Computed values

When AuAg₂Pd₂ [Aea2] is calculated with DFT (PBEsol), the heat of formation is 0.13 eV/atom. When In₂ScAlO₆ [P4/mmm] is calculated with MACE-MPA-0 (machine-learned potential), the heat of formation is -1.98 eV/atom. When Cr₂PBi [P-6m2] is calculated with DFT-LDA (remark: doubtful: it includes the strain energy of another functional's geometry), the heat of formation is 0.16 eV/atom. We ran DFT (PBEsol) on AgLiMnS2 [I-4m2] (remark: not the ground state) and found that its heat of formation is -0.35 eV/atom. We ran rev-vdW-DF2 on ordered WSnSe₀.₅Te₃.₅ [P3m1] and found that its heat of formation is -0.02 eV/atom. We ran r2SCAN meta-GGA on Sb₄AlP₂As₃ [I-4m2] and found that its heat of formation is 0.23 eV/atom. When CdPb₄S₅ [P-6m2] is calculated with PET-OMat-S (machine-learned potential), the heat of formation is -0.45 eV/atom. When SrMgS₂ [R-3m] is calculated with DFT (PBE), the heat of formation is -1.72 eV/atom. We ran SevenNet-l3i5 (machine-learned potential) on K₂NaCl₃ [P-3m1] (P-3m1 atomic arrangement with 17% mixed pairs) and found that its heat of formation is -1.94 eV/atom. When Sc₄InGaN₆ [C2/m] is calculated with PET-MAD-S 1.6 (machine-learned potential), the heat of formation is -1.47 eV/atom. When PbSiGe2 [P-4m2] is calculated with PET-OMat-S (machine-learned potential), the heat of formation is 0.22 eV/atom. When ordered Ga₀.₅In₀.₅YN₂ [P2/m] is calculated with AM05 (remark: doubtful: it includes the strain energy of another functional's geometry), the heat of formation is -0.75 eV/atom. When BeZnSeTe [R3m] is calculated with DFT-LDA, the heat of formation is -0.42 eV/atom. When ordered AlAs₀.₅Sb₀.₅ [P3m1] is calculated with PBE+D3(BJ), the heat of formation is -0.22 eV/atom. We ran MACE-MPA-0 (machine-learned potential) on Hf₂CN [R-3m] and found that its heat of formation is -1.46 eV/atom. When ordered Sn₀.₅Ge₀.₅C₃ [P-42m] is calculated with DFT-LDA, the heat of formation is 1.22 eV/atom. When ScSb [P63/mmc] is calculated with PET-OMat-S (machine-learned potential), the heat of formation is -0.73 eV/atom. When ScSb (Fm-3m) is measured, the formation enthalpy is -224 kJ/mol (298 K, direct synthesis calorimetry). We ran DFT (PBE) on HfCoSi₄ [Amm2] and found that its heat of formation is -0.26 eV/atom. When CoSi [P6₃/mmc] (NiAs-type starting geometry) is calculated with DFT-LDA, the heat of formation is -0.40 eV/atom. Experiment gives CoSi (FeSi type, P213) a formation enthalpy of -24 kcal/mol. We ran AM05 on Ta₂WC₃ [I4/mmm] (remark: doubtful: it includes the strain energy of another functional's geometry) and found that its heat of formation is -0.35 eV/atom. We ran DFT (PBE) on Sr₂PtO₂S₂ [Imm2] and found that its heat of formation is -1.42 eV/atom. When ZrV₂N₃ [P-3m1] is calculated with PET-OMAD-S (machine-learned potential), the heat of formation is -1.38 eV/atom. When Mg2HfSnO6 [P4/mmm] is calculated with DFT (PBEsol), the heat of formation is -2.16 eV/atom. When Ge₂SnSe₂Te [Imm2] is calculated with DFT (PBEsol), the heat of formation is -0.24 eV/atom. We ran DFT (PBEsol) on LiBPbO₄ [I-4] and found that its heat of formation is -1.72 eV/atom. When HfMoCN [P3m1] is calculated with SCAN (remark: doubtful: it includes the strain energy of another functional's geometry), the heat of formation is -0.55 eV/atom. We ran DFT (PBE) on Li₂Nb₂O₃Se₃ [R3] (remark: doubtful: it includes the strain energy of another functional's geometry) and found that its heat of formation is -1.48 eV/atom. We ran DFT (PBEsol) on ordered Zr₀.₁₂₅Ti₀.₈₇₅Si [Amm2] and found that its heat of formation is -0.61 eV/atom. We ran SevenNet-l3i5 (machine-learned potential) on CdZn₂O₃ [C2] and found that its heat of formation is -1.28 eV/atom. When Zr3GeO8 [Pmmm] is calculated with r2SCAN meta-GGA, the heat of formation is -3.18 eV/atom. When beta-ThAs₂ is calculated with DFT-LDA (remark: doubtful: it includes the strain energy of another functional's geometry), the heat of formation is -1.06 eV/atom. When ordered In₀.₅Ga₀.₅AlSe₃ [P-3m1] is calculated with DFT (PBEsol), the heat of formation is -0.53 eV/atom.